r2SCAN run on GeRuSiO6 (P21) finished: largest atomic moment = 0.94 μB, magnetisation = 0.01 T, size of the spin polarisation at Fermi level = 3 %
r2SCAN+U run on BaNiInO4 (P31c) (remark: the magnetic order is undecided) finished: largest atomic moment = 1.65 μB, magnetisation = 0.13 T, size of the spin polarisation at Fermi level = 100 %, lead of parallel spins over the best other order = 0.0 meV per magnetic atom
HSE06 run on Ba2SnTcO6 (P4/mmm) finished: largest atomic moment = 1.63 μB, magnetisation = 0.00 T, lead of parallel spins over the best other order = -311 meV per magnetic atom
r2SCAN run on Be7Ni8Cr14Sn2O40 (P1) finished: largest atomic moment = 2.48 μB, magnetisation = 0.03 T, lead of parallel spins over the best other order = -37.6 meV per magnetic atom
r2SCAN run on YCrMoN4 (P-1) finished: largest atomic moment = 1.48 μB, magnetisation = 0.00 T, lead of parallel spins over the best other order = -9 meV per magnetic atom
HSE06 run on TlRuO3 (R-3) finished: largest atomic moment = 1.52 μB, magnetisation = 0.00 T
r2SCAN+rVV10 run on TiVCl4 (P2/c) (remark: the magnetic order is undecided) finished: largest atomic moment = 2.40 μB, magnetisation = 0.09 T, lead of parallel spins over the best other order = -73 meV per magnetic atom
r2SCAN+rVV10 run on Co3MnSe4 (P-4m2) finished: largest atomic moment = 4.15 μB, magnetisation = 0.00 T, lead of parallel spins over the best other order = -198 meV per magnetic atom
r2SCAN+U run on Ni2MoO5 (P1) (remark: the magnetic order is undecided) finished: largest atomic moment = 1.67 μB, magnetisation = 0.20 T, lead of parallel spins over the best other order = -15 meV per magnetic atom
r2SCAN+U+rVV10 run on Sn3VO5 (P2_1/c) finished: largest atomic moment = 1.47 μB, magnetisation = 0.00 T, lead of parallel spins over the best other order = -10 meV per magnetic atom
r2SCAN run on Nb8Fe7IrSb8 (R3m) (remark: the magnetic order is undecided) finished: largest atomic moment = 1.53 μB, magnetisation = 0.00 T, size of the spin polarisation at Fermi level = 0.00 %
r2SCAN+rVV10 run on CrCl2 (Cmc21) finished: largest atomic moment = 3.40 μB, magnetisation = 0.00 T, lead of parallel spins over the best other order = -27.5 meV per magnetic atom; vs experiment: CrCl2 (Pnnm): ordered moment 3.68 μB (for Cr, 4.2 K)
r2SCAN+U run on Tl2NiGeO5 (P2_1) finished: largest atomic moment = 1.67 μB, magnetisation = 0.00 T, lead of parallel spins over the best other order = -5 meV per magnetic atom
r2SCAN run on TiFeP (Pnma) finished: largest atomic moment = 2.06 μB, magnetisation = 0.00 T, size of the spin polarisation at Fermi level = 0.00 %, lead of parallel spins over the best other order = -53 meV per magnetic atom
r2SCAN+rVV10 run on Cu3SnO4 (Pnnm) finished: largest atomic moment = 0.63 μB, magnetisation = 0.00 T, lead of parallel spins over the best other order = -9 meV per magnetic atom
r2SCAN+U run on LiCoBr2F (Amm2) finished: largest atomic moment = 2.62 μB, magnetisation = 0.00 T, lead of parallel spins over the best other order = -1 meV per magnetic atom
r2SCAN+U run on Cu2Cd(BO3)2 (I-42m) finished: largest atomic moment = 0.68 μB, magnetisation = 0.00 T, lead of parallel spins over the best other order = -15 meV per magnetic atom
r2SCAN+U run on tavorite-type LiV(PO4)F (remark: the magnetic order is undecided) finished: largest atomic moment = 1.56 μB, magnetisation = 0.27 T, lead of parallel spins over the best other order = 0.0 meV per magnetic atom
r2SCAN run on BeCoS2 (R3m) finished: largest atomic moment = 2.15 μB, magnetisation = 0.00 T, lead of parallel spins over the best other order = -180 meV per magnetic atom
r2SCAN run on Fe6Co2Al (P-3m1) finished: largest atomic moment = 2.83 μB, magnetisation = 2.06 T, size of the spin polarisation at Fermi level = 39 %, lead of parallel spins over the best other order = 67 meV per magnetic atom
r2SCAN run on Zr9CoPd8CuPb9 (I-4m2) (remark: the magnetic order is undecided) finished: largest atomic moment = 1.76 μB, magnetisation = 0.04 T, size of the spin polarisation at Fermi level = 4 %, lead of parallel spins over the best other order = -0.2 meV per magnetic atom
r2SCAN+U run on V2O3 (Pna2_1) finished: largest atomic moment = 1.54 μB, magnetisation = 0.65 T, lead of parallel spins over the best other order = -5 meV per magnetic atom; vs experiment: V2O3 (C2/c): ordered moment 1.2 μB (for V, neutron diffraction)
r2SCAN+rVV10 run on PtSeO5 (P3) (remark: the magnetic order is undecided) finished: largest atomic moment = 0.57 μB, magnetisation = 0.04 T, lead of parallel spins over the best other order = -15 meV per magnetic atom
r2SCAN+rVV10 run on HfFe4As4 (P-3m1) finished: largest atomic moment = 2.99 μB, magnetisation = 0.00 T, size of the spin polarisation at Fermi level = 0.00 %, lead of parallel spins over the best other order = -31.3 meV per magnetic atom